DFT results

The (101) surface plane of Rh$_{2}$Si (space group No. 140) was studied in DFT-r2SCAN, where its work function equals 4.90 eV.
The (10$\bar{1}$2) surface plane of BiCuCa (space group No. 194) was studied in DFT-r2SCAN, where its work function equals 3.47 eV.
The (10$\bar{1}$0) surface plane of PtMgSm (space group No. 189) was studied in DFT-r2SCAN, where its work function equals 2.97 eV.
The (20$\bar{1}$) surface plane of Hf$_{4}$BN$_{2}$ (space group No. 12) was studied in DFT-r2SCAN, where its work function equals 3.41 eV.
The (10-11) surface of LaNiSb (space group P63/mmc) (no spin) was studied in DFT-r2SCAN, where its work function equals 3.17 eV.
The (11$\bar{2}$0) surface plane of In$_{2}$AuNi (space group No. 164) (without spin polarization) was studied in DFT-r2SCAN, where its work function equals 4.34 eV.
Within DFT-r2SCAN, the (010) surface of La3Ni3Ga (space group Cmcm) (no spin) is found to have a work function of 2.09 eV.
The (0001) surface plane of 1T-titanium(IV) telluride was studied in rev-vdW-DF2, where its work function equals 5.08 eV. When TiTe2 (1T-CdI2 type, P-3m1) is measured, the work function is 5.5 eV ((001) face, very-low-energy electron diffraction).
Within DFT-r2SCAN, the (121) surface plane of Ir$_{6}$NbTi$_{5}$ (space group No. 71) is found to have a work function of 4.02 eV.
The (31$\bar{1}$) surface plane of TaRuSr$_{2}$O$_{6}$ (space group No. 12) was studied in DFT-r2SCAN, where its work function equals 4.23 eV.
The (105) surface plane of Pd$_{7}$ScSi$_{2}$ (space group No. 139) was studied in DFT-r2SCAN, where its work function equals 4.33 eV.
Within DFT-r2SCAN, the (11$\bar{2}$) surface plane of Pd$_{13}$Se$_{2}$ (space group No. 2) is found to have a work function of 5.13 eV.